| Compound | Space group | System | experiment | Functional | Remark | Result |
|---|---|---|---|---|---|---|
| hexagonal TiB2 | - | +1.2% uniaxial strain parallel to [11-20] | - | DFT (PBEsol) | - | DOS within ~0.2 eV of E_F 0.131 states/eV per atom; strain-induced change in total energy 2.108 meV per atom; tension-positive uniaxial stress 7.602 GPa |
| Mn2Ge | P63/mmc | - | - | mBEEF | doubtful | atomic volume 13.6 Å3/atom |
| WMoCo2 | P4/mmm | - | - | DFT (r2SCAN) | - | single-crystal elastic constant C13 185.6 GPa; single-crystal elastic constant C33 471.3 GPa; single-crystal elastic constant C44 171.5 GPa; Poisson's ratio (Hill) 0.300; longitudinal acoustic velocity (polycrystalline average) 6.019 km s⁻¹; polycrystalline transverse sound velocity 3.216 km s⁻¹ |
| LaGaO3 | Pm-3m | - | LaGaO3 (orthorhombic perovskite, Pnma): band gap 4.4 eV | MS2 | - | calculated E_gap 3.61 eV |
| Li3TaO4 | I-43m | - | Li3TaO4 (alloy, Fm-3m): band gap 4.65 eV | GW (G0W0 from r²SCAN) | - | calculated E_gap 6.94 eV |
| NbRu2Ni | P4/mmm | - | - | WC | - | calculated E_gap 0.00 eV |
| Rb3TcO4 | I-42m | - | - | DFT (r2SCAN) | - | electron effective mass m* 1.65 m0 |
| CaIn2Bi | P4/mmm | - | - | DFT (r2SCAN) | - | DOS within ~0.2 eV of E_F 0.412 states/eV per atom |
| NaCrS2 | P-3m1 | using the NaCrSe2 cell parameters | - | PBEsol+DMFT | - | largest local d moment surviving at long times in the paramagnet 3.170 μB; maximum instantaneous local moment of a d shell 3.368 μB |
| SrCaNI | R-3m | - | - | hybrid DFT (HSE06) | - | calculated E_gap 3.12 eV |
| In8AlGaAs10 | Cm | - | - | DFT (r2SCAN) | - | min. As–1NN distance 2.459 Å; maximum distance from As to its first-shell neighbors 2.651 Å |
| W2Mo2S2Te5Se | Cm | biaxial ε_∥ = +1.5%, (001) plane | - | CHGNet 0.3.0+D3(BJ) (machine-learned potential) | - | strain-induced change in total energy 3.519 meV per atom; average in-plane stress (tensile positive) 1.651 GPa |
| LiSeO4 | P-1 | - | - | DFT (PBEsol) | without LO-TO splitting | highest-frequency Γ mode without LO–TO splitting 938 1/cm |
| Cs2SnF2I4 | I4/mmm | - | - | DFT (r2SCAN) | - | atomic volume 41.4 Å3/atom |
| Ga2Al3As5 | Cm | - | - | DFT (PBEsol) | - | atomic volume 22.8 Å3/atom |
| Sr3Au6Zn3AlGa2 | F222 | - | - | DFT (r2SCAN) | - | atomic volume 21.5 Å3/atom |
| Co3Ni4 | R3 | - | - | MEAM (force field) | - | single-crystal elastic constant C44 79.45 GPa; Poisson's ratio (Hill) 0.307; longitudinal acoustic velocity (polycrystalline average) 6.000 km s⁻¹; polycrystalline transverse sound velocity 3.166 km s⁻¹; Debye temperature derived from elastic moduli 473.7 K |
| Ga2Te5 | I4/m | shear strain of +3.38% between the [001] and [100] directions | Ga2Te5 (I4/m): smallest direct gap 1.36 eV (film, optical absorption corrected for scattering) | AM05 | - | calculated E_g (direct) 0.795 eV |
| Sc8Pt4Cu2ZnCd | P2/m | - | - | optPBE-vdW | - | DOS within ~0.4 eV of E_F 0.683 states/eV per atom |
| CaLaIr4As4 | P4/mmm | (001) in-plane biaxial strain of +4.5%, no out-of-plane cell relaxation | - | PET-MAD-S 1.6 (machine-learned potential) | - | strain-induced change in total energy 68.40 meV per atom; average in-plane stress (tensile positive) 11.46 GPa |
| Ti2InGe | P4/mmm | - | - | DFT (PBEsol) | - | a 2.915 Å; lattice parameter c 7.924 Å; crystallographic density D_x 6.985 g/cm^3; mean nearest-neighbour distance 2.767 Å |
| HfWSi2C4 | P3m1 | P3m1 chemical order, 40% hetero-pairs | - | DFT (r2SCAN) | - | a 3.214 Å; lattice parameter c 11.06 Å; crystallographic density D_x 7.825 g/cm^3; mean nearest-neighbour distance 1.949 Å |
| MgZnTe2 | P3m1 | - | - | PET-OMat-S (machine-learned potential) | - | formation energy per atom -0.66 eV per atom |
| TiFeRhGe | F-43m | - | - | DFT (PBEsol) | - | atomic volume 13.0 Å3/atom |